Task: estimate the PBE+D3 result for AlN.
Answer: theoretical band gap 4.2 eV
In the lab, it shows a band gap of 6.0 eV (direct).

Task: estimate the HSEsol result for orthorhombic Al2W3O12.
Answer: theoretical band gap 6.2 eV

Task: estimate the HSEsol result for PbF2 (space group Fm-3m).
Answer: theoretical band gap 5.6 eV
When PbF2 (Fm-3m) is measured, the band gap is 5.0 eV (CaF2 type, approximate).

Q: What does QSGW with the vertex give for c-Zr3N4 (with r2SCAN cell and atomic positions)?
A: The theoretical band gap is 1.9 eV.
When it is measured, the band gap is 1.6 eV (cubic (c-Zr3N4)).

Q: What does r2SCANh give for pyrochlore Y2Ti2O7 (with r2SCAN cell and atomic positions)?
A: The theoretical band gap is 4.2 eV.

Q: What does CAM-B3LYP give for perovskite BaZrS3 (space group Pnma) (cell and ions relaxed in r2SCAN+rVV10)?
A: The theoretical band gap is 4.4 eV.
Measurements on it find a band gap of 1.73 eV (perovskite, direct, UV-Vis and photoluminescence).

Task: estimate the CAM-B3LYP result for melilite-type Sr2CdGe2OS6 (with r2SCAN cell and atomic positions).
Answer: theoretical band gap 6.4 eV
Experiment gives Sr2CdGe2OS6 (P-421m) a band gap of 3.13 eV (powder, 295 K, diffuse reflectance).

Task: estimate the HSE result for Cs2MgSn3Se8 (space group P2_12_12_1) (cell and ions relaxed in r2SCAN+rVV10).
Answer: theoretical band gap 2.1 eV
When Cs2MgSn3Se8 (P212121) is measured, the band gap is 1.92 eV (orthorhombic).

Q: What does GGA-PBE give for pyrochlore Sn2Ta2O7?
A: The theoretical band gap is 1.5 eV.

Task: estimate the HSE result for Zn2MoO4(SeO3) (space group P2_1) (with r2SCAN cell and atomic positions).
Answer: theoretical band gap 5.3 eV

Task: estimate the HSE06+D3 result for NiSO4 (space group Cmcm) (remark: D3 may have made this false).
Answer: theoretical band gap 5.1 eV

Q: What does r2SCAN0 give for α-BeBr2?
A: The theoretical band gap is 7.6 eV.

Q: What does HSE give for InAs?
A: The theoretical band gap is 0.3 eV.
Measurements on it find a band gap of 0.35 eV (298 K).

Q: What does PBE0 give for WCl6 (space group R-3)?
A: The theoretical band gap is 3.7 eV.

Task: estimate the rVV10 result for pyrite-type ZnS2.
Answer: theoretical band gap 1.3 eV
Experimentally, it has a band gap of 2.7 eV.

Q: What does revPBE give for kotoite (Mg3(BO3)2)?
A: The theoretical band gap is 5.1 eV.

Q: What does SCAN give for pseudo-hollandite TlCr5Se8?
A: The theoretical band gap is 1.1 eV.

Q: What does HSE06+D3 give for DyVO4 (space group I4_1/amd) (remark: 4f levels left out)?
A: The theoretical band gap is 4.6 eV.
As measured, it has a band gap of 3.72 eV (powder, diffuse reflectance).

Task: estimate the HSE result for GaSb.
Answer: theoretical band gap 0.7 eV
Measurements on it find a band gap of 0.72 eV (sphalerite, at Γ).

Q: What does PBE0 give for IrAs3 (space group Im-3)?
A: The theoretical band gap is 1.4 eV.

Q: What does RPBE give for LaVI5O16 (space group P2_1/c)?
A: The theoretical band gap is 1.2 eV.

Q: What does RPBE give for cubic BaTiO3 (space group Pm-3m)?
A: The theoretical band gap is 1.8 eV.
Experimentally, it has a band gap of 3.41 eV (thermal gap from high-temperature equilibrium conductivity (above 600 C), conductivity minimum vs PO2).

Q: What does DD-r2SCANH with spin-orbit coupling give for La3LuSe6 (space group Pnnm) (cell and ions relaxed in r2SCAN+rVV10)?
A: The theoretical band gap is 1.2 eV.
Experiment gives it a band gap of 1.26 eV (powder, diffuse reflectance).

Q: What does r²SCAN give for Cs2Sb (space group Pnma)?
A: The theoretical band gap is 0.5 eV.